DFT results

r2SCAN gives Al7PSb6 in I-4m2 a calculated largest spacing between adjacent energy levels near the Fermi level of 1.182 eV and a calculated HOMO-LUMO energy gap ΔEHL of 1.182 eV. optPBE-vdW gives CoNiB2 in Pmc21 a formation energy of -0.26 eV per atom. r²SCAN+rVV10 predicts that a P-for-B substitution (PB) in AlB2-type MgB2 in P6/mmm (1 in every 48 substituted) has an energy of substitution of -0.44 eV. HISS gives ordered TaW0.2Mo0.8 (1 1 0) in P4/mmm (4.5 Å thick layer) an electronic density of states near the Fermi level (within about 0.2 eV) of 0.835 states/eV per atom. HISS gives a 2D slab of GeS in P6_3mc (3 layers thick) a calculated band gap Eg of 0.67 eV. Experiment gives GeS (Pnma) a band gap of 1.6 eV (nanostructure, 60 layers, absorption edge). TM predicts that a neutral interstitial H atom (H_i) in Sc6RuBi2 in P-62m (relative to the pure elements, supercell of 27 atoms) (remark: doubtful: it includes the strain energy of another functional's geometry) has a defect formation enthalpy ΔHf of -0.84 eV. optB88-vdW predicts that a thin film exposing the (110) face of TaRh2Al (t ≈ 10 Å, outermost Al atoms replaced with Sn) has an electronic density of states near the Fermi level (within about 0.2 eV) of 0.575 states/eV per atom. PBEsol predicts that a neutral interstitial F atom (F_i) in orthorhombic perovskite KNbO3 (relative to the pure elements, supercell of 30 atoms) has a defect formation enthalpy ΔHf of 0.64 eV. PBEsol predicts that GaAlBAs3 (0 1 0) in Cm (3.8 Å thick layer) has a surface energy per unit area of 0.62 J/m². HSE06 predicts that ScTaO4 (1 0 0) in Pmn2_1 (3.9 Å thick layer) has a surface energy per unit area of 0.48 J/m². r2SCAN gives a Cl-for-P substitution (ClP) (site 1 of 5) in BeP2 in C2/c (1 in every 48 substituted) an energy of substitution of 1.43 eV. PET-MAD-S 1.6 (machine-learned potential) predicts that RaAg2SnSe4 in I222 has a Hill shear modulus of 11.72 GPa, a polycrystalline Young's modulus (Hill) of 31.32 GPa, a Poisson's ratio νH in the Hill approximation of 0.337, a longitudinal sound velocity vl (polycrystalline) of 2.802 km s⁻¹, a transverse wave speed cT in a polycrystalline solid of 1.391 km s⁻¹ and a Debye temperature from elastic wave velocities of 149.5 K. LDA predicts that the (100) surface of BaY2O2 in I4/mmm (7.9 Å film) has a surface energy per unit area of 0.98 J/m². r2SCAN gives NbFe3Ga2 in P-3m1 (remark: doubtful) a formation energy of -0.03 eV per atom. rev-vdW-DF2 predicts that Tl2HgSe2 (0 1 0) in Pbam (5.7 Å thick layer) has an ionisation energy of 4.83 eV. PBEsol+D3(BJ) gives InAlTe3 (1 0 0) in P2_1/c (12.4 Å thick layer) a calculated band gap Eg of 0.92 eV.